DFT results

According to PBEsol, a two-dimensional crystal of BiSbO<sub>2</sub>Br<sub>2</sub> has an ionization potential of 6.7 eV.
At the PBE level, a two-dimensional crystal of Ge<sub>4</sub>TeSe<sub>3</sub> shows an ionization potential of 4.4 eV.
According to PBE, the (001) surface of HfTiO4 [C2/m] (21.7 Å film) has an ionization potential of 6.8 eV.
At the PBE level, a (010)-oriented Bi<sub>2</sub>Sb<sub>2</sub>Se<sub>3</sub>Te<sub>3</sub> surface [Cm] (4.2-Å-thick slab) shows an ionization potential of 5.2 eV.
According to PBEsol, a (110)-oriented CsCl-type AuCs surface (15.5-Å-thick slab) has an ionization potential of 3.9 eV. In the lab, AuCs (Pm-3m) shows an ionisation energy of 4 eV (photoemission threshold).
At the PBE0@PBE level, a two-dimensional crystal of BiSbTe<sub>3</sub> [C2/m] (number of layers: 2) shows an ionization potential of 5.2 eV.
According to HSE06@PBE, a sheet of Bi4SeS5 [Pm] (1 layer) (remark: doubtful) has an ionization potential of 6.5 eV.
At the HSE06@PBE level, a (110)-oriented ZnO surface [P4<sub>2</sub>/mnm] (9.8-Å-thick slab) shows an ionization potential of 7.3 eV. As measured, ZnO (P63mc) has an ionisation energy of 7.3 eV (n-type, depends on adsorbed gases).
According to HSE06@PBE, a two-dimensional crystal of Sb<sub>4</sub>Se<sub>5</sub>S [Pmn2<sub>1</sub>] (number of layers: 2) has an ionization potential of 5.4 eV.
According to PBE, a (100)-oriented GeSiO<sub>4</sub> surface [Pmn2<sub>1</sub>] (4.2-Å-thick slab) has an ionization potential of 7.0 eV.
According to r²SCAN, the (001) surface of Cs2Se [Pnma] (21.4 Å film) has an ionization potential of 2.9 eV.
According to r²SCAN, a (11-20)-oriented AlGaInP<sub>3</sub> surface [P3m1] (4.0-Å-thick slab) has an ionization potential of 5.9 eV.
At the HSE06 level, a (001)-oriented anatase-type SnO<sub>2</sub> surface (10.4-Å-thick slab) (remark: doubtful: the step to a band edge, which was taken from another method's bands, may not hold here) shows an ionization potential of 7.5 eV. Experimentally, SnO2 (rutile, P42/mnm) has an ionisation energy of 8.5 eV.
According to PBEsol, the (11-20) surface of CdBe4S3Se2 [R3m] (7.2 Å film) has an ionization potential of 6.1 eV.
According to LDA, the (11-20) surface of ilmenite-type LiAsO3 [R-3] (4.8 Å film) has an ionization potential of 7.8 eV.
According to PBE+D3(BJ), a two-dimensional crystal of GaIn<sub>5</sub>Se<sub>5</sub>S [Cm] (number of layers: 2) (remark: doubtful) has an ionization potential of 5.6 eV.